Task: estimate the PBE+D3(BJ) result for WMoS₃Se (space group Cm) ((100)-plane biaxial strain: -3%).
Answer: volume 17.0 Å³/atom

Q: What does r2SCAN give for ordered Hf₀.₂₅Zr₀.₇₅O₂ (space group R3̄m)?
A: The volume is 10.9 Å³/atom.

Q: What does PET-OMat-S (machine-learned potential) give for LiLa2RuO6 (space group P21/c) (-1.5% biaxial strain in the (100) plane) (remark: not the ground state)?
A: The volume is 12.4 Å³/atom.
Experimentally, unstrained LiLa2RuO6 (P21/c) has a volume of 12.20 Å³/atom (diffraction).

Q: What does PET-MAD-S 1.6+D3(BJ) (machine-learned potential) give for In2Ga2S3Se (space group P3m1) (+1.5% biaxial strain in the (0001) plane)?
A: The volume is 25.1 Å³/atom.